Calculated properties

Experimentally, BaPbO3 (Imma) has a volume of 15.44 Å³/atom (diffraction). When orthorhombic BaPbO3 is calculated with r2SCAN, the V/N is 15.8 A^3/atom. We ran r2SCAN on ThZn3 in P63/mmc and found that its V/N is 19.9 A^3/atom. When V12FeGa3 in Pmmm is calculated with r2SCAN, the V/N is 13.2 A^3/atom. We ran r2SCAN+U on Al2VF9 in P-3m1 and found that its V/N is 12.6 A^3/atom.